[r²SCAN] Zr3PtCu2Al3 (P-62m): resistivity at 300 K with current parallel to a = 75 μΩ-cm, c-axis resistivity at 300 K = 28 μΩ-cm
[PBEsol with spin–orbit coupling] CrB-type ThRh: resistivity at 300 K with current parallel to a = 15 μΩ-cm, ρ (I ∥ b) at 300 K = 24 μΩ-cm, c-axis resistivity at 300 K = 13 μΩ-cm
[r²SCAN] HoRh₂Ge₂ (I4/mmm): resistivity at 300 K with current parallel to a = 41 μΩ-cm, c-axis resistivity at 300 K = 17 μΩ-cm
[r²SCAN] CaSn (Cmcm): resistivity at 300 K with current parallel to a = 33 μΩ-cm, ρ (I ∥ b) at 300 K = 66 μΩ-cm, c-axis resistivity at 300 K = 33 μΩ-cm
[PBEsol with spin–orbit coupling] Hf₂V₃Ni (R3̄m): resistivity at 300 K with current parallel to a = 56 μΩ-cm, c-axis resistivity at 300 K = 110 μΩ-cm
[r²SCAN] delafossite CoPtO₂: resistivity at 300 K with current parallel to a = 2.5 μΩ-cm, c-axis resistivity at 300 K = 3600 μΩ-cm; vs experimental value: resistivity 1.82 μΩ cm (in the basal plane, 295 K, ion-beam-patterned bars), resistivity 2.1 μΩ cm (delafossite, single crystal, in the basal plane, 295 K, four-probe a.c. transport)
[r²SCAN] Ta₄NbW (P4/mmm): resistivity at 300 K with current parallel to a = 13 μΩ-cm, c-axis resistivity at 300 K = 26 μΩ-cm
[r²SCAN] SrNi₃Ge₂ (P6₃/mmc): resistivity at 300 K with current parallel to a = 8.6 μΩ-cm, c-axis resistivity at 300 K = 220 μΩ-cm
[r²SCAN] MAX-phase Ti₂GaC: resistivity at 300 K with current parallel to a = 11 μΩ-cm, c-axis resistivity at 300 K = 53 μΩ-cm
[PBEsol with spin–orbit coupling] Ba₅Al₅Pb (P6̄m2): resistivity at 300 K with current parallel to a = 110 μΩ-cm, c-axis resistivity at 300 K = 87 μΩ-cm
[PBEsol with spin–orbit coupling] Sc₂SbSe (Pmmn): resistivity at 300 K with current parallel to a = 37 μΩ-cm, ρ (I ∥ b) at 300 K = 21 μΩ-cm, c-axis resistivity at 300 K = 30 μΩ-cm
[r²SCAN] Ca₃Ni₆PdB₂ (R3̄m): resistivity at 300 K with current parallel to a = 28 μΩ-cm, c-axis resistivity at 300 K = 11 μΩ-cm
[r²SCAN] Rh6Sn5B2 (P-62m): resistivity at 300 K with current parallel to a = 20 μΩ-cm, c-axis resistivity at 300 K = 18 μΩ-cm
[PBEsol with spin–orbit coupling] YGaI (P3̄m1): resistivity at 300 K with current parallel to a = 51 μΩ-cm, c-axis resistivity at 300 K = 360 μΩ-cm
[r²SCAN] ScCuGa2 (Cmcm): resistivity at 300 K with current parallel to a = 25 μΩ-cm, ρ (I ∥ b) at 300 K = 19 μΩ-cm, c-axis resistivity at 300 K = 28 μΩ-cm
[r²SCAN] Ca₂Ni₁₂P₇ (P6̄): resistivity at 300 K with current parallel to a = 170 μΩ-cm, c-axis resistivity at 300 K = 50 μΩ-cm
[r²SCAN] Sc₄GeTe₃ (Cmmm): resistivity at 300 K with current parallel to a = 38 μΩ-cm, ρ (I ∥ b) at 300 K = 36 μΩ-cm, c-axis resistivity at 300 K = 31 μΩ-cm
[PBEsol with spin–orbit coupling] Au₅Sn (R32): resistivity at 300 K with current parallel to a = 16 μΩ-cm, c-axis resistivity at 300 K = 19 μΩ-cm
[r²SCAN] marcasite-type RuN₂: resistivity at 300 K with current parallel to a = 22 μΩ-cm, ρ (I ∥ b) at 300 K = 35 μΩ-cm, c-axis resistivity at 300 K = 52 μΩ-cm
[r²SCAN] Ti6CN (P-31c): resistivity at 300 K with current parallel to a = 230 μΩ-cm, c-axis resistivity at 300 K = 270 μΩ-cm
[r²SCAN] Sc2O (I41/amd): resistivity at 300 K with current parallel to a = 63 μΩ-cm, c-axis resistivity at 300 K = 40 μΩ-cm
[r²SCAN] TmCuAs2 (P4/nmm): resistivity at 300 K with current parallel to a = 17 μΩ-cm, c-axis resistivity at 300 K = 230 μΩ-cm
[r²SCAN] Ti₅CN₄ (Immm): resistivity at 300 K with current parallel to a = 18 μΩ-cm, ρ (I ∥ b) at 300 K = 18 μΩ-cm, c-axis resistivity at 300 K = 18 μΩ-cm
[r²SCAN] Ta3B2 (P4/mbm): resistivity at 300 K with current parallel to a = 11 μΩ-cm, c-axis resistivity at 300 K = 6.7 μΩ-cm
[GGA-PBEsol] GdAl (Pbcm): resistivity at 300 K with current parallel to a = 290 μΩ-cm, ρ (I ∥ b) at 300 K = 130 μΩ-cm, c-axis resistivity at 300 K = 63 μΩ-cm
[r²SCAN] B33 HfPt (Cmcm): resistivity at 300 K with current parallel to a = 13 μΩ-cm, ρ (I ∥ b) at 300 K = 27 μΩ-cm, c-axis resistivity at 300 K = 22 μΩ-cm
[GGA-PBEsol] Sc2Fe3Si (P63/mmc): resistivity at 300 K with current parallel to a = 69 μΩ-cm, c-axis resistivity at 300 K = 62 μΩ-cm
[r²SCAN] Nb₃S₂ (I4/mmm): resistivity at 300 K with current parallel to a = 23 μΩ-cm, c-axis resistivity at 300 K = 230 μΩ-cm
[r²SCAN] ZrCuGeAs (P4/nmm): resistivity at 300 K with current parallel to a = 13 μΩ-cm, c-axis resistivity at 300 K = 53 μΩ-cm
[PBEsol with spin–orbit coupling] SrRh₂Sn₂ (P4/nmm): resistivity at 300 K with current parallel to a = 29 μΩ-cm, c-axis resistivity at 300 K = 88 μΩ-cm
[r²SCAN] MgPdPt₄Sb (P4/mmm): resistivity at 300 K with current parallel to a = 10 μΩ-cm, c-axis resistivity at 300 K = 9.8 μΩ-cm
[r²SCAN] W2NiB2 (Immm): resistivity at 300 K with current parallel to a = 23 μΩ-cm, ρ (I ∥ b) at 300 K = 22 μΩ-cm, c-axis resistivity at 300 K = 26 μΩ-cm